Simulation summary

Calculations on HfSi3Ti2 [C2, monoclinic] with RPA@r2SCAN yield a formation energy of -0.69 eV per atom.
Calculations on TiV3 (010) [Cmcm, orthorhombic] (film thickness 8.6 Å) with DFT (r2SCAN) yield a surface energy of 2.28 J/m².
With hybrid DFT (HSE06), we obtain for a (100)-oriented slab of BW (ca. 10 Å thick, outermost tungsten exchanged for molybdenum) a calculated band gap of 0.00 eV.
With PET-OMAD-S (machine-learned potential), we obtain for the (001) surface of AuSn2 [C2/c] (6.4 Å film) a surface energy of 0.63 J/m².
With HSE12, we obtain for AlCaPt2Si (100) [P4/nmm, tetragonal] (film thickness 12.4 Å) a calculated band gap of 0.00 eV.
With DFT (r2SCAN), we obtain for Ba3O9Ru2Sr [P-3m1, trigonal] (remark: doubtful: the run may have ended in a false, metastable or unconverged electronic or spin state) a density of states within about 0.4 eV of the Fermi level of 0.594 states/eV per atom and a largest spin moment on one atom of 0.000 μB.
Calculations on In2La3Zn (110) [P4/mmm, tetragonal] (film thickness 10.6 Å) with PET-OMat-S (machine-learned potential) yield a surface energy of 0.65 J/m².
Calculations on Pt8Ti [I4/mmm, tetragonal] with PET-OMAD-S (machine-learned potential) yield a volume of 14.9 Å³ per atom. Measurements on it find a volume of 14.96 Å³/atom (diffraction).